DFT results

formula, symmetry, case, method, remark, enthalpy of formation [eV atom⁻¹], experiment
InSb (indium antimonide), Pmna, -, AM05, doubtful: it includes the strain energy of another functional's geometry, 0.08, "InSb (F-43m): formation enthalpy -30.5 kJ/mol, or -0.158 eV/atom"
Ag₅Tl₃ intermetallic, C2/m, -, PET-OMat-S (machine-learned potential), doubtful: it relaxed to a cell whose proportions differ from the given one's by over 8%, 0.11, -
silver cadmium aluminum selenide (AgCd₂AlSe₄), P1, P1 order with 58% unlike pairs, DFT-PBEsol, -, -0.53, -
lithium bismuth sulfide (LiBiS), P2₁/m, -, rev-vdW-DF2, -, -0.78, -
lanthanum scandium arsenide (LaSc₃As₄), Cmmm, -, DFT-HSE06, doubtful: it includes the strain energy of another functional's geometry, -1.60, -
Zn5S2Se2Te, P-1, -, DFT-HSE06, doubtful: it includes the strain energy of another functional's geometry, -0.52, -
manganese mercury carbide (Mn₂HgC), R3̄m, -, RPA@PBEsol, doubtful: it includes the strain energy of another functional's geometry, -0.01, -
titanium gallium carbide (Ti₈GaC₄), I4/m, -, DFT-r2SCAN, -, -0.80, -